Simulation summary

crystal & space group & case & theory & result & observed \\
\hline
Th$_3$Tl$_5$(001) surface & Cmcm & - & r2SCAN+rVV10 & surface energy 1.2 J/m2 & - \\
TiTaCN & P4/mmm & - & r²SCAN & volume 10 Å³/atom & - \\
Mn$_4$Co$_4$Rh$_4$SnSb$_3$ & P4/mmm & - & r²SCAN & volume 14 Å³/atom & - \\
Cs$_8$Zn$_{11}$GeS$_{16}$ & P1 & - & r²SCAN & density 4.16 g/cm³; energy above competing phases 35 meV/atom; cohesive energy 3.14 eV/atom & - \\
CuVMo$_3$S$_8$ & Pnnm & - & HSE06 & calculated least direct gap 1.34 eV & - \\
WN & P63mc & - & r²SCAN & volume 10 Å³/atom & WN (P-6m2): volume 10.23 Å³/atom (diffraction) \\
PbI$_2$ & Pnnm & - & r2SCAN+rVV10 & bulk modulus 21 GPa & PbI2 (P-3m1): bulk modulus 15.3 GPa \\
wurtz-stannite Cu$_2$CdSiS$_4$(010) surface & - & - & r2SCAN+rVV10 & ionization energy 5.3 eV & - \\
Tl$_2$TiO$_3$ & Pnma & - & an optimally tuned hybrid (PBE-based) & tuned share of exact exchange at short range 19.0 %; spread of the Wannier function that it's tuned on 1.70 Å² & - \\
InAs & P4$_2$/mnm & arsenic-on-indium antisite (As$_{\mathrm{In}}$) & the study of a defect (r2SCAN, against HSE06's band edges) & defect's formation energy in mid-gap, under the growth that favours it 1.11 eV & - \\
HfZrCN & P4/mmm & - & r²SCAN & net moment 0.0 μB/atom & - \\
NaHg$_2$AlO$_4$ & P2/c & - & r²SCAN & mean surface energy of the equilibrium shape 0.51 J/m²; share of the equilibrium shape on its main form of face 56 %; flatness of the equilibrium shape 1.05; elongation of the equilibrium shape 2; sphericity of the equilibrium shape 0.85; formation energy of a 5 nm particle -1.479 eV per atom & - \\